Computed values

## Hf5SiN8 (R-3m), external pressure of 5 GPa
PBEsol results
remark: doubtful
harmonic mean of the directional hole effective masses: 0.596 m_0

## TiNiGe (Pnma), at 9 GPa
PBEsol results
maximum first-shell bond length around nickel: 2.906 Å
relative volume variation: -4.502 %

## CuBiSeO (P4/nmm), external pressure of 2.5 GPa
LDA results
volume: 16.3 Å³ per atom

## La2VAlO6 (P4/mmm)
PBEsol results
magnetic moment: 0.18 μB/atom

## RuHfSr2O6 (C2/m)
r2SCAN results
remark: doubtful: it includes the strain energy of another functional's geometry
E_form: -2.91 eV atom⁻¹

## AlScYN3 (C2/m)
PBEsol results
theoretical energy gap: 0.38 eV

## ferroelectric NbLiO3 (R3c), ε = -3% along [11-20], all other strain components zero
PBE0@PBE results
theoretical minimum direct band gap: 6.149 eV
lab value: unstrained NbLiO3 (R3c): smallest direct gap 4.12 eV (optical absorption)

## NiPt2Co (P3m1)
PBEsol results
E_form: 0.02 eV atom⁻¹